Computed values

* ordered Sn0.5Ge0.5Pb2 (space group P3m1, trigonal): r2SCAN meta-GGA volume 37.5 Å³ per atom
* ordered Ge0.5Si0.5O2 (space group Cmmm, orthorhombic), under biaxial strain of -1% in the (100) plane: PET-MAD-S 1.6+D3(BJ) (machine-learned potential) volume 8.3 Å³ per atom
* tetragonal bismuth chloride oxide: HSE06@PBE calculated bandgap energy 3.62 eV [measured: band gap 3.44 eV (tetragonal, powder, UV-vis diffuse reflectance)]
* Nb1 O4 Sb1 (space group Cmmm, orthorhombic), at 8 GPa: DFT (PBEsol) first-shell Nb bond distance (max.) 2.029 angstrom, relative change in volume ΔV/V0 -4.662 %
* Fe2 Mn1 Pt1 (space group P-6m2, hexagonal): DFT (PBE) (remark: doubtful) Drude plasma energy ħω_p along the c axis 3.810 eV, orientation-averaged ρλ product 6.786 10⁻¹⁶ Ω m², in-plane ρ0 × λ (⊥ c) 6.165 10⁻¹⁶ Ω m², out-of-plane (c-axis) ρλ product 8.498 10⁻¹⁶ Ω m²
* AlB2-type hafnium diboride, at 12 GPa: DFT (PBEsol) lattice parameter along the a axis 3.088 angstrom, cell parameter along the c axis 3.398 angstrom, crystallographic density Dx 11.84 g/cm³, mean nearest-neighbor separation 2.009 angstrom, minimum distance from Hf to its nearest neighbors 2.463 angstrom, first-shell Hf bond distance (max.) 2.463 angstrom [measured: HfB2 (AlB2 type, P6/mmm) at ambient pressure: a = 3.142, c = 3.477 Å; HfB2 (hexagonal, P6/mmm) at ambient pressure: density 11.2 g/cm³ (theoretical density)]
* sodium iodide (space group Pm-3m, cubic): HSE06@PBE calculated bandgap energy 3.11 eV [measured: NaI (phase not stated): band gap 5.9 eV (Tl-activated, approximate)]
* fcc copper: DFT (PBEsol) average DOS within approximately ±0.2 eV of the Fermi level 0.299 states/eV per atom, Fermi-surface average of vF 10.92 10⁵ m/s, Voigt–Reuss–Hill shear modulus 58.30 GPa, Young's modulus (Voigt–Reuss–Hill average) 156.4 GPa, C11 204.4 GPa, C12 145.0 GPa [measured: shear modulus 45.5 GPa (polycrystal, 291 K, worked, oscillation method), Young's modulus 117 GPa (bulk material), C11 168 GPa (fcc, single crystal, 298 K), C12 121.4 GPa (fcc)]
* Ag1 Hg2 In1 Se4 (space group Cm, monoclinic): WC (remark: doubtful: it includes the strain energy of another functional's geometry) ΔEf -0.29 eV/atom
* ordered Sn0.25Ge0.5Si0.25O2 (space group Pmmm, orthorhombic): SevenNet-l3i5 (machine-learned potential) volume 10.0 Å³ per atom
* wurtzite GaN (space group P63mc): DFT-LDA lowest optical phonon frequency at Γ (imaginary shown as negative) 139.8 cm^-1, ε∞ (isotropic average) 5.686 [measured: electronic permittivity 5.35]
* Ga3AlB2N6 (space group P3m1): vdW-DF-C09 average DOS within approximately ±0.4 eV of the Fermi level 0.059 states/eV per atom